Computed values

Q: What does PBEsol give for Fe in Fm-3m, #225 (remark: doubtful)?
A: The single-crystal elastic constant C44 is 270.7 GPa, the Poisson's ratio (Voigt–Reuss–Hill average) is 0.250, the polycrystalline longitudinal elastic wave velocity v_l is 7.822 km s⁻¹, the v_t (polycrystal) is 4.516 km s⁻¹ and the θ_D^el is 696.3 K.
Measurements on Fe (Im-3m) find a longitudinal speed of sound of 5.97 km/s (polycrystal, 300 K, inelastic X-ray scattering) and a transverse speed of sound of 3240 m/s (298 K, Armco iron). Measurements on Fe (α, bcc, Im-3m) find a Poisson's ratio of 0.29 and a Debye temperature of 467 K.

Q: What does PET-MAD-S 1.6 (machine-learned potential) give for HfZrGeSiO8 in I-4, #82 (-2.4% uniaxial strain along [001], other dimensions held)?
A: The strain energy per atom is 6.545 meV/atom and the uniaxial stress σ (positive in tension) is -9.038 GPa.

Q: What does PET-OMat-S (machine-learned potential) give for zinc-blende AlAs in F-43m (remark: without LO-TO splitting)?
A: The top zone-centre optical mode is 347 cm-1.
As measured, it has a highest zone-centre phonon of 363 cm⁻¹ (zinc blende, Raman).

Q: What does PBE give for tetragonal PbTiO3 in P4mm (-1% biaxial strain in the (001) plane)?
A: The calculated E_g^dir is 2.809 eV.

Task: estimate the r2SCAN result for Ir3CoAl6 in P3m1, #156.
Answer: DOS near E_F (about ±0.2 eV) 0.546 states/eV per atom

Q: What does HSE06@PBE give for In4AlPAs4 in Cm, #8 (-3% biaxial strain in the (010) plane, other dimensions held)?
A: The calculated band gap is 1.14 eV.

Task: estimate the MACE-MPA-0 (machine-learned potential) result for Sc2BiRuO6 in R3.
Answer: single-crystal elastic constant C44 55.78 GPa, Poisson's ratio (Voigt–Reuss–Hill average) 0.355, polycrystalline longitudinal elastic wave velocity v_l 5.642 km s⁻¹, v_t (polycrystal) 2.672 km s⁻¹ and θ_D^el 383.5 K

Q: What does MACE-MPA-0 (machine-learned potential) give for Sr2TiOsS6 in I4/m, #87?
A: The formation enthalpy is -1.11 eV per atom.

Q: What does HSE06@PBE give for RbLaO2 in R-3m, #166?
A: The calculated E_g^dir is 4.875 eV.

Task: estimate the PET-OMat-S+D3(BJ) (machine-learned potential) result for GeSi3C4 in P3m1, #156.
Answer: cell volume per atom 10.7 Å^3/atom

Task: estimate the r2SCAN result for cubic diamond (C) (-1.5% biaxial strain in the (001) plane).
Answer: hole effective mass m_h* harmonically averaged over directions 0.316 m_e, strain energy per atom 9.843 meV/atom and ⟨σ_∥⟩ (tension positive) -19.15 GPa
Experiment gives C (diamond, Fd-3m) a hole mass of 1.1 m_e (single crystal, effective mass from Hall data, natural p-type, Hall measurements).

Task: estimate the r2SCAN result for ScAl2B5P8 in Cm, #8.
Answer: calculated band gap 0.62 eV

Task: estimate the LDA result for CoGe2 in Cmmm, #65.
Answer: theoretical density 8.132 g/cm³, mean distance to the closest neighbouring atom 2.487 angstrom, lattice constant a 3.797 angstrom, length of lattice vector b 13.26 angstrom, unit-cell parameter c 3.314 angstrom and first-shell ⟨d⟩ at the Ge site 2.801 angstrom
Measurements on CoGe2 (face-centered orthorhombic) find a density of 7.5 g/cm³.

Q: What does PBE give for CoFe in R-3m, #166 (at 7.5 GPa)?
A: The cell volume per atom is 10.9 Å^3/atom.
Measurements on CoFe (Pm-3m) at ambient pressure find a volume of 11.66 Å³/atom (diffraction).

Task: estimate the PBEsol result for YIn2AlO6 in R3 (on the lattice of ScIn2AlO6) (remark: doubtful).
Answer: hole effective mass m_h* harmonically averaged over directions 3.239 m_e

Q: What does PBE give for Au5Ag6Al3 in P3m1, #156 (on the lattice of Au5Ag6In3)?
A: The DOS near E_F (about ±0.4 eV) is 0.270 states/eV per atom.

Task: estimate the LDA result for Ti2SiGe in Pmmm, #47 (remark: without LO-TO splitting).
Answer: top zone-centre optical mode 376 cm-1

Q: What does r2SCAN give for GeSi3 in P3m1, #156 (-1.5% biaxial strain in the (0001) plane)?
A: The cell volume per atom is 20.2 Å^3/atom.

Q: What does revPBE give for YNbO4 in P-4m2 (at 6 GPa) (remark: doubtful)?
A: The m_e* is 0.64 m_e.

Task: estimate the PBE result for Zn3SeTe2 in P-3m1, #164.
Answer: DOS near E_F (about ±0.2 eV) 0.385 states/eV per atom

Q: What does PBEsol give for alpha-NiS in P63/mmc (+1.2% biaxial strain in the (0001) plane)?
A: The lattice constant a is 3.446 angstrom, the unit-cell parameter c is 5.020 angstrom, the theoretical density is 5.836 g/cm³, the mean distance to the closest neighbouring atom is 2.353 angstrom, the shortest Ni–neighbor distance in the first coordination shell is 2.353 angstrom and the distance from Ni to its farthest first-shell neighbor is 2.510 angstrom.
In experiments on unstrained NiS (NiAs type, P63/mmc), the density is 5.5 g/cm³. In experiments on unstrained NiS (hexagonal, P63/mmc), a = 9.616 Å.

Q: What does PBE give for Nb6PtPd in P4/mmm, #123 (+1% biaxial strain in the (110) plane, other dimensions held)?
A: The mean distance to the closest neighbouring atom is 2.844 angstrom, the shortest Nb–neighbor distance in the first coordination shell is 2.843 angstrom and the distance from Nb to its farthest first-shell neighbor is 3.465 angstrom.

Q: What does HSEsol give for Cd2Sc2InGaO8 in C2/m, #12 (-2% biaxial strain in the (010) plane)?
A: The calculated band gap is 3.20 eV.

Q: What does WC give for SrEu in Cmmm, #65?
A: The DOS near E_F (about ±0.4 eV) is 2.172 states/eV per atom and the largest atomic spin magnetic moment is 6.926 Bohr magnetons.